Calculations on orthorhombic BiCuTiO4 (space group Pmc2_1) with r2SCAN+rVV10 yield a formation energy of -2.00 eV/atom.
Calculations on orthorhombic PtAu2CrO6 (space group Cmcm) with r2SCAN+U yield a formation energy of -0.79 eV/atom.
Calculations on Ni3Mo8N12 (space group P312) (j: 0.2, double counting: fixed, bands: r2scan, kelvin: 600) with r2SCAN+DMFT at 600 K with J = 0.2 eV and a fixed double counting yield a magnetic ions' share of the states at the poorer edge of the gap by DMFT, taken as 0 if there is no gap or a wide band sets it of 0.00 %.
Calculations on monoclinic Mo3O8 (space group P2_1/c) with r2SCAN+U yield a bulk modulus of 22 GPa.
Calculations on rhombohedral KLi3Ti2F12 (space group R-3c) (start: r²SCAN) with derived from DFT (r2SCAN) yield a band gap of the r2SCAN run from which G0W0 starts of 5.46 eV.
With PBEsol+DMFT at 600 K with a fixed double counting, paramagnetic, we obtain for NbFeC2 (space group R-3m) (double counting: fixed, bands: pbesol, kelvin: 600) a paramagnet's gap by DMFT of 0.0 eV, a mass enhancement by DMFT of 1.40, an electronic heat capacity coefficient γ by DMFT, per formula unit of 8.3 mJ/(mol K²), a paramagnet's largest lasting local moment along one axis by DMFT of 0.40 μB and a largest instantaneous local moment along one axis by DMFT of 1.69 μB.
With r2SCAN meta-GGA, we obtain for triclinic Ru3Pt3Ga (space group P-1) an energy above competing phases of 34 meV/atom.
Calculations on Zr2Mn3Ga (space group R-3m) with r2SCAN meta-GGA yield a volume of 16.8 Å³/atom.
With r2SCAN meta-GGA, we obtain for rhombohedral YIrW3O12(01-12) surface (space group R-3) a surface energy of 0.52 J/m2.
Calculations on tetragonal NiRhAl2 (space group P4/mmm) with r2SCAN meta-GGA yield a formation energy of -0.90 eV/atom.
Calculations on triclinic tetratitanium heptoxide (space group P1) with a test of r2SCAN+U's magnetic order (no splitting calculated) (remark: not an altermagnet) yield a mean altermagnetic splitting in HSE06 of 0.000 eV.
Calculations on hexagonal BaYO(BO3) (space group P-6m2) with r2SCAN meta-GGA yield a density of 4.98 g/cm³, an energy above competing phases of 53 meV/atom and a cohesive energy of 6.67 eV/atom.
With a learned potential, on a structure that the potential relaxed and DFT didn't, we obtain for cubic molybdenum mononitride (space group Pm-3m) a volume by a learned potential, on a structure that it relaxed and DFT didn't of 11.32 Å³ per atom, a formation energy by a learned potential, on a structure that it relaxed and DFT didn't of -0.311 eV per atom and an energy above rivals by a learned potential, on a structure that it relaxed and DFT didn't of 136 meV per atom. When MoN (P63mc) is measured, the volume is 10.01 Å³/atom (diffraction). When MoN (phase not stated) is measured, the formation enthalpy is -70 kJ/mol.
Calculations on CoCrZrO5 (space group P21/c) with r2SCAN+U yield a volume of 10.3 Å³/atom.
Calculations on CuMgCrTe3 (space group R3m) with r2SCAN+rVV10 (remark: the magnetic order is undecided) yield a largest atomic moment of 3.33 μB, a magnetisation of 0.25 T, a size of the spin polarisation at Fermi level of 48 % and a lead of parallel spins over the best other order of 1 meV per magnetic atom.
With r2SCAN+rVV10, we obtain for Cu3In2Sb4 (space group P3) a formation energy of -0.04 eV/atom.
With r2SCAN meta-GGA, we obtain for hexagonal Sc3In (space group P63/mmc) a calculated band gap of 0.00 eV.
Calculations on triclinic La4AsO2 (space group P1) with r2SCAN+rVV10 (remark: the magnetic order is undecided) yield a largest atomic moment of 0.30 μB, a magnetisation of 0.02 T and a size of the spin polarisation at Fermi level of 4 %.
With r2SCAN meta-GGA, we obtain for monoclinic Ba2Sr2BeO5 (space group C2/m) a density of 5.45 g/cm³, an energy above competing phases of 54 meV/atom and a cohesive energy of 5.43 eV/atom.
With r2SCAN+rVV10, we obtain for HfP2Se7 (space group C2/m) a density of 5.04 g/cm³, an energy above competing phases of 1 meV/atom and a cohesive energy of 3.78 eV/atom.
Calculations on CaMn2As2 (space group P-3m1) with r2SCAN meta-GGA yield a density of 4.62 g/cm³, an energy above competing phases of -117 meV/atom and a cohesive energy of 3.77 eV/atom.
Calculations on LaTi4Sb12 (space group Im-3) with r2SCAN meta-GGA yield a formation energy of -0.28 eV/atom.
With r2SCAN meta-GGA, we obtain for tetragonal manganese orthosilicate (space group I-42d) a largest atomic moment of 4.01 μB, a magnetisation of 0.00 T and a lead of parallel spins over the best other order of -81 meV per magnetic atom. Experimentally, Mn2SiO4 (orthorhombic, Pnma) has an ordered moment of 5 μB (for Mn, 4.2 K).
With DFT (PBEsol), we obtain for triclinic Be2Sb2O7 (space group P-1) a magnetic moment of 0.00 μB/atom.